| crystal | space group | system | functional | remark | computed VBM–CBM gap [eV] | experiment |
|---|---|---|---|---|---|---|
| InHfZr₂N₄ | P2/m | - | DFT-r2SCAN | - | 0.0 | - |
| Cs₃RbOCl₂ | Immm | - | DSH | - | 3.8 | - |
| Sn4SeS3 | Cm | Cm order with 40% unlike pairs | r2SCAN0 | - | 1.4 | SnS0.75Se0.25 (alloy, orthorhombic, Pnma): smallest direct gap 1.2 eV (film, UV-Vis transmission) |
| LiMnBi | P4/nmm | - | TPSSh | - | 1.1 | - |
| RhTeBr | C2/m | - | rMS-RPBEl | - | 0.8 | - |
| CFN | Imm2 | 2 GPa | HSE06+D3 | - | 7.4 | - |
| TiTaCr₂N₄ | Pmm2 | 4.5 GPa | DFT-HSE06 | doubtful | 0.0 | - |
| Co2Ag2Cu | I4mm | - | DFT-HSE06 | - | 0.0 | - |
| BaAg₂As₂ | I4/mmm | - | DFT-HSE06 | - | 0.0 | - |
| rock-salt LaN | Fm-3m | - | revTPSS | - | 0.0 | - |
| ZrRuCoMg | F4̄3m | - | HISS | - | 0.0 | - |
| KBaP | F4̄3m | (110) plane strained biaxially by +2.4% | DFT-HSE06 | - | 1.7 | - |
| CrIr5 | Cmmm | spins up-up-down | WC | - | 0.0 | - |
| MgPbSSe | P6̄m2 | +1.6% biaxial strain in (0001), no Poisson relaxation | HSE06@PBE | - | 1.3 | - |
| Pb₄GaTaO₈ | Cmmm | 2 GPa | DFT-r2SCAN | - | 2.1 | - |
| Pd2Se | P63/mmc | on the lattice of Pd2Te | DFT-HSE06 | - | 0.0 | unstrained Pd2Se (phase not stated): band gap 0 eV (a metal, no gap) |
| Co3Ni2AgSb6 | R-3 | - | DFT-HSE06 | - | 0.0 | - |
| CoNi₅Al₂ | I4/mmm | in the Ni₅PtAl₂ lattice | DFT-r2SCAN | - | 0.0 | - |
| Sc₄Li₄Te₇Se | R3m | - | r2SCANh | - | 1.1 | - |
| FeN₃O₃Br | P6₃mc | - | HSE06+D3 | - | 2.5 | - |
| HfTi₄S₁₀ | P3̄m1 | - | HSE06+D3(BJ) | - | 0.9 | - |
| Nb6FeBi2 | P-62m | -1.5% biaxial strain in the (11-20) plane | DFT-PBEsol | - | 0.0 | - |
| CsMoBr6 | R-3m | - | LAK | - | 0.0 | - |
| B6As | R-3m | - | optB88-vdW | - | 2.7 | band gap 3.47 eV (0 K, photoluminescence at 8-294 K) |
| RbKNaBi | P6₃mc | - | DFT-HSE06 | - | 0.4 | - |
| NbW₃Ni₄Ge₄ | Pm | (001) plane strained biaxially by -0.75% | DFT-HSE06 | - | 0.0 | - |
| KGaTe₂ | I4̄2d | - | rSCAN | - | 1.8 | - |
| Nb5WC3N3 | P3m1 | - | DFT-HSE06 | - | 0.0 | - |
| Nb₂CoCu | I4/mmm | - | SG4 | - | 0.0 | - |
| SrAg2GeS2Se2 | P1 | -1% biaxial strain in the (010) plane | B3LYP | - | 1.5 | - |
| Ga₂Al₄P₃Sb₃ | P4̄m2 | - | DFT-HSE06 | - | 1.1 | - |
| C₆H₁₃ClN₂ | Cmc2₁ | 1 GPa | HSE06+D3(BJ) | - | 6.3 | - |